Computed values

[r²SCAN+U] orthorhombic iron(III) titanate (space group Cmc2_1, #36): volume per atom = 16.3 Å^3/atom [observed: Fe2TiO5 (C2/c): volume = 10.43 Å³/atom (diffraction)]
[r²SCAN+rVV10] monoclinic Ta4SnAs5 (space group Cm, #8): volume per atom = 18.7 Å^3/atom
[r²SCAN+rVV10] trigonal Hf2CO2 (space group P-3m1, #164): volume per atom = 11.5 Å^3/atom
[r²SCAN+D4] rhombohedral Bi2GeSe4 (space group R-3m, #166): volume per atom = 27.9 Å^3/atom